Within r²SCAN, SnPb₃S₈ (P422, #89) is found to have a volume of 23.5 Å³/atom.

Pb3Nb2O8 (R-3m) was studied in GW (G0W0@HSE06), where its theoretical band gap equals 4.34 eV. Measurements on Pb3Nb2O8 (phase not stated) find a band gap of 2.72 eV.

Sc₂InGaN₄ (R3m, #160) (+2.4% uniaxial strain along [0001]) was studied in r²SCAN, where its volume equals 11.4 Å³/atom.

Within PET-OMAD-S (machine-learned potential), PtCu (Pmmn) is found to have a shear modulus (Hill average) of 53.11 GPa, a Young's modulus (Hill average) of 146.8 GPa, a Poisson's ratio (Hill average) of 0.383, a longitudinal speed of sound in a polycrystal of 4.167 km/s, a transverse speed of sound in a polycrystal of 1.817 km/s and an elastic Debye temperature of 257.6 K. In experiments on PtCu (R-3m), the Debye temperature is 314 K (from the low-temperature heat capacity, on a sample with 50.44 at.% Pt).

Within SevenNet-0+D3(BJ) (machine-learned potential), In₂AlGaSbAs₃ (Cm, #8) is found to have a lowest optical phonon at the zone centre (negative if imaginary) of 61.26 cm⁻¹.

SrGa₄O₇ (C2/c, #15) was studied in r2SCAN+D3(BJ)-ATM (remark: without LO-TO splitting), where its highest zone-center phonon frequency equals 833 cm-1.

Within r²SCAN, SrScAg2 (P4/mmm) is found to have a density of 5.977 g/cm³, a mean distance to the nearest neighbour of 3.056 Å, a lattice constant a of 3.593 Å, a lattice constant c of 7.494 Å and a mean distance from the Sc site to its 8 nearest neighbours of 2.940 Å.

CaGe4O9 (C2) was studied in r²SCAN (remark: without LO-TO splitting), where its highest zone-center phonon frequency equals 904 cm-1.

CrB-type NbB (Cmcm) was studied in PET-OMAD-S (machine-learned potential), where its volume equals 11.2 Å³/atom. Measurements on NbB (Cmcm) find a volume of 11.39 Å³/atom (diffraction).

MoCo₂B₄ (Immm, #71) was studied in BEEF-vdW, where its density of states within about 0.2 eV of the Fermi level equals 0.281 states/eV per atom.

PtNi2Co3 (P4/mmm) was studied in vdW-DF-cx, where its density of states within about 0.2 eV of the Fermi level equals 1.271 states/eV per atom, its spin polarisation near the Fermi level equals -74.15 % and its largest spin moment on one atom equals 1.693 μB.

NiCN2 (P-6m2) (at 16 GPa) was studied in PBEsol, where its highest zone-centre vibration of the computed cell equals 2006 cm⁻¹ and its largest spin moment on one atom equals 0.000 μB.

Pb₄Hg₂Se₂TeS₃ (C2, #5) was studied in PBEsol (remark: doubtful: the gap is so narrow that the bands may be inverted), where its mean electron effective mass equals 0.26 m_e.

WSnO4 (Pnna) was studied in PET-OMAD-S (machine-learned potential), where its volume equals 13.6 Å³/atom. Experimentally, it has a volume of 13.65 Å³/atom (diffraction).

Within PBEsol, Cs2Be2BrCl5 (Cm) is found to have a shear modulus (Hill average) of 5.29 GPa, a Young's modulus (Hill average) of 13.70 GPa, a highest zone-centre vibration of the computed cell of 624.1 cm⁻¹, an energy of mixing from CsBeCl3 and CsBeBr3 in the C2/m structure of 4.350 meV/atom, a Poisson's ratio (Hill average) of 0.295 and a longitudinal speed of sound in a polycrystal of 2.410 km/s.

NbSi2 (Cmcm) was studied in RPA@r2SCAN, where its formation energy equals -0.35 eV/atom. Experiment gives NbSi2 (P6222) a formation enthalpy of -32.1 kcal/mol (298 K).

Hf2TiPt9 (P-3m1) was studied in MACE-MPA-0 (machine-learned potential), where its formation energy equals -1.01 eV/atom.

Within PBEsol, HfNb3AuIn (P1) is found to have a theoretical band gap of 0.00 eV.

Within optPBE-vdW, Ga₅P₂AsBi₂ (C2, #5) is found to have a formation energy of -0.18 eV/atom.

VRu₃ (P6₃/mmc, #194) was studied in r²SCAN, where its density of states within about 0.2 eV of the Fermi level equals 1.329 states/eV per atom.

Within r²SCAN, Rb₂SeCl₄Br₂ (I4/mmm, #139) is found to have a mean electronic relative permittivity of 3.590, a long-wavelength refractive index (mean over directions) of 1.895 and a birefringence (extraordinary less ordinary index) of 0.128.

TiIr₂Al (Fm3̄m, #225) was studied in SOGGA, where its lowest optical phonon at the zone centre (negative if imaginary) equals 69.94 cm⁻¹.

Within r²SCAN, PtPdSi₄ (P4/mmm, #123) is found to have a lowest optical phonon at the zone centre (negative if imaginary) of 83.78 cm⁻¹.

InSeO₃F (P2₁/m, #11) was studied in mBEEF (remark: doubtful: it includes the strain energy of another functional's geometry), where its formation energy equals -1.60 eV/atom.